First-principles data

At the r2SCAN level, CdAs₂ (cadmium diarsenide) (I4₁22) shows a theoretical minimum direct energy gap of 1.18 eV. At the r2SCAN level, CuLi₂Sb₂Sc (P3m1) shows a mean atomic volume of 18.8 Å³ per atom. According to full matrix elements in PBEsol, on HSE06's bands, Li2Ga2TeSe3 (C2) has a mobility of holes computed using the full matrix elements of 74 cm² V⁻¹ s⁻¹. At the r2SCAN level, monoclinic lithium carbonate shows a low-frequency dielectric constant of 5.2. Experimentally, it has a static permittivity of 4.9 (291 K, at 200 kHz). According to HSE06, CsI (cesium iodide) (Fm-3m) has a theoretical minimum direct energy gap of 4.89 eV. As measured, CsI (Pm-3m) has a band gap of 6.4 eV. At the r2SCAN level, double perovskite AgAsCl₆Cs₂ shows an effective mass of electrons of 0.35 m_e. At the rev-vdW-DF2 level, Na2BaH3I (I4mm) shows a heat of formation of -0.62 eV atom⁻¹. At the r2SCAN level, CaNb₂O₄ (Pbcm) shows a density of 5.47 g/cm^3, a decomposition energy (negative if stable) of 17 meV/atom and a cohesive energy of 6.67 eV atom⁻¹. According to r2SCAN, Ca₂O₆PdTi (P2₁/c) has a density of 4.87 g/cm^3, a decomposition energy (negative if stable) of 20 meV/atom and a cohesive energy of 5.55 eV atom⁻¹. At the r2SCAN+rVV10 level, ZrSeS (P-3m1) shows a heat of formation of -1.68 eV atom⁻¹. According to r2SCAN, LiNOTi (Pbcm) (non-spin-polarized) has a heat of formation of -2.22 eV atom⁻¹. According to r2SCAN, TiCrRu2As2 (R3m) has a low-frequency dielectric constant of 52.4. According to r2SCAN, H₂Hf₂Ir (I4/mmm) has a heat of formation of -0.72 eV atom⁻¹. According to r2SCAN with independent particles and HSE06's gap, at 589 nm, Zn(HCO₂)(OH) (Cc) (gap: HSE06, wavelength: 589, thickness: 500) has an index of refraction at λ = 589 nm (if hν is below the direct bandgap) of 1.63 and a Δn at 589 nm (for hν < direct Eg) of 0.168. According to r2SCAN with independent particles and HSE06's gap, AlO₄W (C2/m) (gap: HSE06, wavelength: 589, thickness: 500) has an abs. coeff. (589 nm) of 0.00 per μm, a maximum theoretical power conversion efficiency (PCE) of a solar absorber layer 500 nm thick of 9.7 % and an electronic contribution to the relative permittivity at the independent-particle level of 5.36. According to an independent-particle absorption spectrum (r2SCAN, shifted to HSE06's gap), GeNa₂S₃ (Pnma) (gap: HSE06, wavelength: 589, thickness: 500) has a theoretical offset of the absorption edge above Eg of 0.43 eV, an index of refraction at 589 nm of 2.18 and a refractive-index anisotropy at 589 nm of 0.140. According to r2SCAN, Cd₇Sc (Cmcm) has a density of 8.06 g/cm^3, a decomposition energy (negative if stable) of -8 meV/atom, a cohesive energy of 1.57 eV atom⁻¹ and a DOS at EF of 0.42 per eV per atom. At the Boltzmann equation in r2SCAN+rVV10 level, Cl₂I₄MgZr₂ (P-3m1) (temperature: 300) shows a κl,avg (300 K, phonon BTE, r2SCAN) of 7.14 W/(m K). At the rev-vdW-DF2 level, GeF2 (P-3m1) shows a mean atomic volume of 15.4 Å³ per atom. In the lab, GeF2 (P212121) shows a volume of 16.73 Å³/atom (diffraction). At the PBEsol level, CV₂Zn (R-3m) shows a ρ(300 K) for 8 nm × 8 nm wire of 48.9 uOhm cm. At the r2SCAN+rVV10 level, CCl₂Nb₂Sn (P-3m1) shows a heat of formation of -0.98 eV atom⁻¹. According to PBEsol, Be₂Zr (P6₃/mmc) has a density of 4.54 g/cm^3 and a DOS at EF of 0.26 per eV per atom. Experimentally, Be2Zr (P6/mmm) has a density of 4.429 g/cm³ (X-ray density). At the PBEsol level, antiperovskite CSm₃Sn shows a constant-volume pressure rise per kelvin at room temperature from DFT-PBEsol of 1.86 MPa/K and a magnitude of the average linear CTE at room temperature from PBEsol of 7.7 ppm/K. At the r2SCAN level, CaI₄La₂Pb (Imm2) shows a heat of formation of -1.45 eV atom⁻¹. At the r2SCAN, of the electrons alone, at long wavelengths level, NaOCN (sodium cyanate) (R3m) shows an index of refraction (n) of 1.463 and a birefringence of 0.244. Measurements on it find a refractive index of 1.627 (F5_1 type, at 589 nm, along c). At the r2SCAN+rVV10 level, TlInCl2 (Pmmn) shows a mean atomic volume of 27.6 Å³ per atom. According to DD-r2SCANH with spin-orbit coupling, Nb₃O₁₀Pb₂Tl (Pmc2₁) has a theoretical electronic band gap of 3.27 eV. At the r2SCAN level, MoO₈V₂ (Pmn2₁) shows a mean atomic volume of 13.2 Å³ per atom. As measured, MoO8V2 (Cmm2) has a volume of 13.18 Å³/atom (diffraction). According to r2SCAN, cubic perovskite strontium metasilicate has a theoretical electronic band gap of 3.77 eV. According to r2SCAN+rVV10, NbRbS₂ (R3m) has a heat of formation of -1.38 eV atom⁻¹. At the PET-OMAD, harmonic, on a structure that the potential relaxed and DFT didn't level, CaHPt₂Zn (P4/mmm) shows a wavenumber of the lowest-lying q = 0 optical phonon computed with an ML potential (negative for an unstable mode) of 83 cm^-1, a highest Γ-point phonon frequency without LO-TO splitting (machine-learning potential) of 985 cm^-1, a MLIP-predicted frequency of the softest cell-doubling mode (negative for an unstable mode) of 9 cm^-1, a largest imaginary phonon frequency from a machine-learning potential (given as negative, 0 if none) of -22 cm^-1 and a MLIP maximum phonon frequency of 1126 cm^-1. At the r2SCAN+rVV10 level, FO₇Ta₃ (Pmmn) shows a net magnetic moment μ of 0.00 μB/atom.